Crystal; Symmetry; Case; lab value; Functional; Remark; Volume [Å3/atom]
MoN (molybdenum mononitride); P6₃/mmc, no. 194; biaxial ε∥ = -1%, (0001) plane; unstrained MoN (P63mc): volume 10.01 Å³/atom (diffraction); MACE-MPA-0 (machine-learned potential); -; 9.8
Hf2SnPtS8; P2/m; -; -; PET-OMAD-S+D3(BJ) (machine-learned potential); -; 19.6
B20 CoSi; P213; at 4 GPa; -; PET-MAD-S 1.6 (machine-learned potential); -; 10.3
Mo2Ni; Fm-3m; at 3 GPa; -; EAM (force field); -; 16.8
CSi₅; P3m1, no. 156; -; -; LDA; -; 16.3
Ga4AlP5; Cm; -; -; PET-OMat-S+D3(BJ) (machine-learned potential); -; 20.2
TiSiO₄ (titanium orthosilicate); F4̄3m, no. 216; -; -; BLYP; -; 21.3
CrReS6; P4/m; at 5 GPa; -; PET-OMAD-S (machine-learned potential); -; 18.2
rock-salt rubidium hydride; -; -; volume 27.50 Å³/atom (diffraction); rev-vdW-DF2; -; 26.7
CuPt-ordered GaP₀.₅As₀.₅; -; biaxial ε∥ = +2%, (0001) plane; -; AM05; -; 22.5
orthorhombic tridymite (silica); C222₁, no. 20; ε_[100] = -0.8%, uniaxial; unstrained SiO2 (C2221): volume 15.08 Å³/atom (diffraction); non-SCC DFTB (tight binding); -; 13.8
rock-salt strontium selenide; -; -; volume 30.23 Å³/atom (diffraction); PET-MAD-S 1.6 (machine-learned potential); -; 30.8
AlInO₄Zn; R3m, no. 160; -; -; PBE+D3(BJ); -; 11.4
N₆TaW₅; Pm, no. 6; biaxial ε∥ = -0.8%, (001) plane; -; GGA-PBE; -; 10.4
CuKO; I4/mmm, no. 139; -; volume 19.82 Å³/atom (diffraction); GGA-PBEsol; -; 19.1
AlN; F-43m; -; AlN (P63mc): volume 10.43 Å³/atom (diffraction); rSCAN; -; 10.4
ordered In₀.₅Al₀.₅P; R3m, no. 160; biaxial ε∥ = +2%, (0001) plane; -; GFN1-xTB (tight binding); -; 24.6
AlAsClCu; R3m, no. 160; biaxial ε∥ = +1.2%, (0001) plane; -; GGA-PBEsol; -; 21.6
ordered SnS₁.₂₅Se₀.₇₅; R3m, no. 160; ε_[11̄00] = -0.75%, uniaxial; -; GGA-PBEsol; -; 24.3
Sn3PbGe4Si4; Cm; +1% uniaxial strain along [010]; -; PET-OMat-S (machine-learned potential); -; 26.9
Br₂MoN₂Nb; P6̄m2, no. 187; -; -; PBE+D3(BJ); -; 15.2
Al₈As₄NP₃; R3m, no. 160; -; -; MACE-MPA-0 (machine-learned potential); -; 20.3
O₆Pb₂RuZr; R3m, no. 160; at 8 gigapascals; -; MACE-MPA-0 (machine-learned potential); doubtful; 13.1
HfN₃TiZr; P3m1, no. 156; -; -; SevenNet-l3i5 (machine-learned potential); -; 11.2
Mn2FeNi; P4/mmm; -2.25% biaxial strain in the (100) plane; -; GGA-PBEsol; -; 11.1
LaRu₃Si₂; P6/mmm, no. 191; ε_[0001] = -3%, uniaxial; unstrained LaRu3Si2 (P63/m): volume 16.55 Å³/atom (diffraction); GGA-PBE; -; 16.9
wurtzite magnesium oxide; P6₃mc, no. 186; -; MgO (Fm-3m): volume 9.31 Å³/atom (296 K, diffraction); GGA-PBEsol; -; 11.8
HfO₆Sr₂Ti; Pmm2, no. 25; -; -; GGA-PBEsol; -; 12.9
L11 CuNi; R3̄m, no. 166; biaxial ε∥ = -3.6%, (0001) plane; -; MACE-MPA-0 (machine-learned potential); -; 10.8
NaI; Fm-3m; -; volume 33.90 Å³/atom (diffraction); PW91; -; 34.7
MoRhAl; Pmmm; -; -; GGA-PBEsol; -; 16.9
cubic double perovskite BYNO; -; -; volume 14.99 Å³/atom (diffraction); CHGNet 0.3.0 (machine-learned potential); -; 15.7